{"compound": "CrFeZnAl", "space_group": "No. 99", "method": "PBE+rVV10L", "mean atomic volume [Å³/atom]": 13.2}
{"compound": "SiGeO4", "space_group": "P21212", "method": "SevenNet-0 (machine-learned potential)", "mean atomic volume [Å³/atom]": 8.6}
{"compound": "GeSi₄C₅", "space_group": "No. 8", "method": "PET-OMAD-S (machine-learned potential)", "mean atomic volume [Å³/atom]": 10.6}
{"compound": "Sm2YCdZn4", "space_group": "R-3m", "method": "PET-OMat-S (machine-learned potential)", "mean atomic volume [Å³/atom]": 22.4}
{"compound": "cubic NaNbO₃", "method": "r2SCAN", "mean atomic volume [Å³/atom]": 12.3, "lab value": "volume = 12.24 Å³/atom (diffraction)"}
{"compound": "Fe₄CoNi₃", "space_group": "No. 139", "method": "PBEsol", "mean atomic volume [Å³/atom]": 10.7}
{"compound": "In₂GaAlN₄", "space_group": "No. 4", "method": "PET-MAD-S 1.6 (machine-learned potential)", "mean atomic volume [Å³/atom]": 13.0}
{"compound": "Ge₂Si₃", "space_group": "No. 12", "system": "(001)-plane biaxial strain: +2.4%", "method": "PBEsol", "mean atomic volume [Å³/atom]": 21.8}
{"compound": "fluorite-type NiSi₂", "method": "PBE", "mean atomic volume [Å³/atom]": 13.4, "lab value": "volume = 13.17 Å³/atom (diffraction)"}
{"compound": "Al₅GaSb₆", "space_group": "No. 157", "method": "PET-MAD-S 1.6 (machine-learned potential)", "mean atomic volume [Å³/atom]": 29.4}
{"compound": "WMoS₂Te₂", "space_group": "No. 156", "method": "PBE+D3(BJ)", "mean atomic volume [Å³/atom]": 20.4}
{"compound": "Al₂PAs", "space_group": "No. 115", "method": "PBE", "mean atomic volume [Å³/atom]": 22.2}
{"compound": "PbSrSn₂O₆", "space_group": "No. 25", "method": "MACE-MPA-0+D3(BJ) (machine-learned potential)", "mean atomic volume [Å³/atom]": 13.8}
{"compound": "CaI₂", "space_group": "No. 58", "method": "PBEsol", "mean atomic volume [Å³/atom]": 39.8}
{"compound": "Mg₄CaO₅", "space_group": "No. 71", "method": "LDA", "mean atomic volume [Å³/atom]": 9.9}
{"compound": "Sr2MnTeO6", "space_group": "I4/m", "method": "MACE-MPA-0 (machine-learned potential)", "mean atomic volume [Å³/atom]": 13.6}